| compound | symmetry | system | experiment | theory | remark | result |
|---|---|---|---|---|---|---|
| TaO4Cl | P21, monoclinic | - | - | DFT (PBE) | - | total (electronic + ionic) dielectric constant 29.5 |
| Be5Zr | P6/mmm, hexagonal | - | - | r2SCAN+rVV10 | - | solar absorptance α_s (flat surface) 47 %; plasmonic FOM (−Re ε/Im ε) at 633 nm 0.00; reflectivity at 633 nm 49 % |
| perovskite AlSc3N | - | - | - | DFT (PBEsol) | - | net magnetization 0.00 μB per atom |
| SrAl2SiO6 | Cmcm | temperature: 300 | - | Boltzmann equation in PET-MAD, on a structure that the potential relaxed and DFT didn't | - | average κ_L at room temperature (MLIP, BTE) 17.41 W/(m·K); lattice thermal conductivity along the most conductive direction at room temperature from the Boltzmann transport equation with a machine-learned potential 22.13 W/(m·K); κ_L along the lowest-κ direction at room temperature (MLIP, BTE) 8.63 W/(m·K); κ_L,max/κ_L,min at room temperature (MLIP, BTE) 2.56; directionally averaged lattice thermal conductivity κ_L of the isotopically pure crystal at room temperature from the phonon BTE with an ML potential 17.50 W/(m·K); average phonon linewidth as a percentage of frequency at room temperature from a BTE calculation with a machine learning potential (MLP) 1.0 % |
| α-AlF3 | R-3c | - | volume 10.92 Å³/atom (diffraction) | r2SCAN+rVV10 | - | V/N 10.4 Å³ per atom |
| Nb10O23I4 | Cmm2 | - | - | a switching path (energies and Berry phases in r2SCAN+rVV10) | - | intrinsic coercive electric field E_c 22.1 MV/cm |
| 1T-Sc2CCl2 | - | - | - | r2SCAN+D4, averaged at 300 K | - | ⟨m_h*⟩ 1.92 mₑ |
| Sn2SeBr2 | P-3m1, trigonal | - | - | r2SCAN+rVV10 | - | computed E_gap 0.93 eV |
| NiPa | Cmcm, orthorhombic | - | - | DFT (PBEsol) | - | computed E_gap 0.00 eV |
| 3R-zirconium dichloride | - | - | - | Boltzmann transport at a constant relaxation time (r2SCAN's bands fitted to HSE06's, with spin-orbit coupling) | - | power factor S²σ at optimal electron doping at 600 K for a relaxation time of 10 fs 47.0 μW/(cm K²); n-type PF_max (best axis, 600 K, τ = 10 fs) 48.6 μW/(cm K²); power factor S²σ at optimal hole doping at 600 K for a relaxation time of 10 fs 32.0 μW/(cm K²); doping-optimized p-type power factor along the most favorable axis at 600 K for a 10 fs scattering time 47.8 μW/(cm K²); inertial (conductivity) effective mass at 600 K with 10²⁰ electrons/cm³ 0.94 mₑ; Seebeck coefficient at 600 K and an electron concentration of 10²⁰ cm⁻³ in the constant relaxation time approximation -309 μV/K |
| gold(I) chloride | I41/amd, tetragonal | - | - | rev-vdW-DF2 | - | net magnetization 0.00 μB per atom |
| ordered CuAs1.5P0.5 | P-1, triclinic | - | - | r2SCAN meta-GGA | without LO-TO splitting | maximum zone-center phonon frequency (no LO-TO splitting) 361 cm-1 |